Calculated properties

compound; symmetry; method; remark; cell volume per atom [Å³ per atom]; measured
CeCoIn5; P4/mmm; PBE+D3; -; 22; volume 22.80 Å³/atom (diffraction)
Sr(NO3)2; Pa-3; revPBE; -; 15; volume 13.29 Å³/atom (173 K, diffraction)
PbCuAsS3; Pmn21; GGA-PBE; -; 24; volume 22.44 Å³/atom (diffraction)
Heusler Ni2TiIn; -; vdW-DF-cx; -; 14; -
wurtzite-derived Zn2PN3; -; r²SCAN+rVV10; -; 10; -
thallium(I) telluride; C2/c; B3LYP; it relaxed far from the starting structure; 41; volume 32.68 Å³/atom (293 K, diffraction)
HfB2O5; P2_1/c; HSE; -; 8; -
xenotime YPO4; I41/amd; GGA-PBE; -; 12; volume 11.90 Å³/atom (diffraction)
Nb2CAs MAX phase; -; r²SCAN-L; -; 14; -
platinum manganese; P4/mmm; GGA-PBE; -; 15; volume 14.66 Å³/atom (diffraction)
HgF; I4/mmm; BEEF-vdW; -; 22; volume 18.25 Å³/atom (diffraction)
hexavanadium tridecaoxide; C2/m; r²SCAN+D4; -; 11; volume 11.49 Å³/atom (diffraction)